Simulation summary

Janus SnSSe (P3m1), sheet, 3 layers / PBE+D3(BJ) / theoretical smallest direct gap: 1.023 eV
ordered AlP0.4As0.6 (R3m) / PBE / theoretical largest spacing between adjacent energy levels near the Fermi level: 1.364 eV / theoretical energy of the lowest unoccupied state relative to the highest occupied state: 1.364 eV
TaNbP2 (Cm), neutral Kr interstitial, 36-atom cell, from the pure elements / r2SCAN / E_f: 12.52 eV
Al5AgS8 (F-43m), neutral V(Al) defect (6-fold site), vs. pure elements, 28 atoms/cell / PET-OMat-S (machine-learned potential) / E_f: 4.92 eV
Ca3Au (Pnma), (010) surface, 4.9 Å film / PBEsol / surface energy γ: 0.55 J m⁻²
ZrHf3Te3S2Se3 (Cm) / r2SCAN+D3(BJ) / atomic volume: 26.9 Å3/atom
NbVO5 (Cm), (010) surface, 5.5 Å film / PBEsol / surface energy γ: 0.54 J m⁻²
KBiS2 (R-3m), Sb substituting for S, 1 in 14 / HSE06 / theoretical largest spacing between adjacent energy levels near the Fermi level: 1.177 eV / theoretical energy of the lowest unoccupied state relative to the highest occupied state: 0.498 eV / highest spin magnetic moment among all atomic sites: 0.239 μ_B [lab value: undoped KBiS2 (R-3m): band gap = 1.55 eV (powder, diffuse reflectance)]
ordered In0.75Al0.25P(010) (Cm), 6.2 Å thin film / PBE / CBM depth below vacuum: 4.63 eV
In8N7As (Cm), Zn(In) defect (site 8 of 8), dopant: Zn, 6.25% / r2SCAN / near-Fermi-level density of states (DOS, window half-width ≈ 0.4 eV): 0.051 states/eV per atom
Hf3Sr2BaO9 (P4/mmm), neutral V(Hf) defect (site 1 of 2), 30-atom supercell / PBEsol / total spin moment per cell: 3.904 μ_B / highest spin magnetic moment among all atomic sites: 0.465 μ_B
CsCl-type RuSi(110), 12.3 Å thin film / r2SCAN / near-Fermi-level density of states (DOS, window half-width ≈ 0.2 eV): 0.272 states/eV per atom